{"compound": "ScZn2Se3F", "space_group": "P-6m2", "system": "at 4 GPa", "method": "PET-OMAD-S (machine-learned potential)", "volume [Å³ per atom]": 16.5}
{"compound": "ordered Cd0.5Hg0.5Se", "space_group": "P3m1, trigonal", "system": "-4.5% (11-20) biaxial strain", "method": "Stillinger-Weber (force field)", "volume [Å³ per atom]": 26.5}
{"compound": "Au6CSi2", "space_group": "P-62m, hexagonal", "method": "DFT-PBEsol", "volume [Å³ per atom]": 16.3}
{"compound": "D03 Fe3Ni", "method": "EAM (force field)", "volume [Å³ per atom]": 11.7}
{"compound": "Co3InO6", "space_group": "R3, rhombohedral", "method": "PET-OMat-S (machine-learned potential)", "volume [Å³ per atom]": 9.7}
{"compound": "CsW2Se6", "space_group": "Fd-3m", "method": "DFT-PBE", "volume [Å³ per atom]": 32.5}
{"compound": "CoAl3", "space_group": "Pm-3m, cubic", "system": "ε_[111] = -3%, uniaxial", "method": "CHGNet 0.3.0 (machine-learned potential)", "volume [Å³ per atom]": 13.6}
{"compound": "Y3InN4", "space_group": "C2/m, monoclinic", "system": "C2/m ordered phase, 42% dissimilar pairs", "method": "DFT-PBE", "volume [Å³ per atom]": 14.4}
{"compound": "In3P2Sb", "space_group": "I-4m2, tetragonal", "method": "DFT-r2SCAN", "volume [Å³ per atom]": 28.5}
{"compound": "K5AgSe3", "space_group": "P-62m", "method": "r2SCAN+rVV10", "volume [Å³ per atom]": 35.3}
{"compound": "rock-salt indium nitride", "space_group": "Fm-3m, cubic", "method": "DFT-r2SCAN", "volume [Å³ per atom]": 12.7, "measured": "InN (P63mc): volume = 15.39 Å³/atom (diffraction)"}
{"compound": "HfTaNb2C4", "space_group": "P-6m2, hexagonal", "method": "DFT-PBE", "volume [Å³ per atom]": 13.6}
{"compound": "Ti3Sn", "space_group": "Cmcm", "system": "+2% uniaxial strain along [010]", "method": "DFT-PBEsol", "volume [Å³ per atom]": 17.4}
{"compound": "Mg2Co5GeC2", "space_group": "P4/mbm, tetragonal", "method": "DFT-PBE", "volume [Å³ per atom]": 10.6}
{"compound": "ordered Mo0.4W0.6N", "space_group": "P-6m2, hexagonal", "method": "DFT-PBE", "volume [Å³ per atom]": 10.3}
{"compound": "InGa3AlN5", "space_group": "Cm", "method": "PET-OMAD-S (machine-learned potential)", "volume [Å³ per atom]": 11.9}
{"compound": "Cu7Al", "space_group": "R-3m, rhombohedral", "system": "-1.6% (11-20) biaxial strain", "method": "PET-MAD-S 1.6 (machine-learned potential)", "volume [Å³ per atom]": 11.7}
{"compound": "Mg2ZnO3", "space_group": "P-3m1, trigonal", "system": "+0.5% (11-20) biaxial strain", "method": "PET-MAD-S 1.6 (machine-learned potential)", "volume [Å³ per atom]": 9.5}
{"compound": "FePtPdNi", "space_group": "Pmmm", "system": "+2.4% biaxial strain in the (010) plane", "method": "EAM (force field)", "volume [Å³ per atom]": 13.0}
{"compound": "Sc3In3GaN7", "space_group": "R3m, rhombohedral", "method": "DFT-PBEsol", "volume [Å³ per atom]": 11.5}
{"compound": "Y2Sc2AlN5", "space_group": "Cm, monoclinic", "method": "PET-MAD-S 1.6+D3(BJ) (machine-learned potential)", "volume [Å³ per atom]": 12.2}
{"compound": "ordered Mg0.5Zn0.5O", "space_group": "P3m1, trigonal", "system": "+0.5% (0001) biaxial strain", "method": "optB88-vdW", "volume [Å³ per atom]": 12.2}
{"compound": "MoWO6", "space_group": "Amm2", "method": "DFT-PBEsol", "volume [Å³ per atom]": 14.0}
{"compound": "orthorhombic tridymite (silica)", "space_group": "C2221, orthorhombic", "system": "+1% (001) biaxial strain", "method": "BKS (force field)", "volume [Å³ per atom]": 15.1, "measured": "unstrained SiO2 (C2221): volume = 15.08 Å³/atom (diffraction)"}
{"compound": "cementite (iron carbide)", "method": "PET-OMat-S (machine-learned potential)", "volume [Å³ per atom]": 9.4, "measured": "volume = 9.69 Å³/atom (240 K, diffraction)"}
{"compound": "zinc telluride", "space_group": "P63mc, hexagonal", "system": "+1% (0001) biaxial strain", "method": "DFT-PBEsol", "volume [Å³ per atom]": 28.4, "measured": "unstrained ZnTe (F-43m): volume = 28.22 Å³/atom (diffraction)"}
{"compound": "cubic perovskite sodium tantalate", "system": "ε_[001] = +3%, uniaxial", "method": "DFT-r2SCAN", "volume [Å³ per atom]": 12.6, "measured": "unstrained NaTaO3 (Pm-3m): volume = 12.15 Å³/atom (diffraction)"}
{"compound": "SnSi4C5", "space_group": "P3m1", "system": "+2% uniaxial strain along [0001]", "method": "MACE-MPA-0 (machine-learned potential)", "volume [Å³ per atom]": 11.8}
{"compound": "LuZn3PAs2", "space_group": "P-6m2, hexagonal", "method": "DFT (LDA)", "volume [Å³ per atom]": 23.6}
{"compound": "GaAlAsSb", "space_group": "R3m, rhombohedral", "system": "ε_[0001] = +0.5%, uniaxial", "method": "PET-OMAD-S (machine-learned potential)", "volume [Å³ per atom]": 25.7}
{"compound": "K2ZrWO6", "space_group": "P4/mmm, tetragonal", "system": "-1.6% (100) biaxial strain", "method": "PET-MAD-S 1.6 (machine-learned potential)", "volume [Å³ per atom]": 13.0}
{"compound": "Au2PdSn3", "space_group": "P-3m1", "method": "DFT-PBEsol", "volume [Å³ per atom]": 21.4}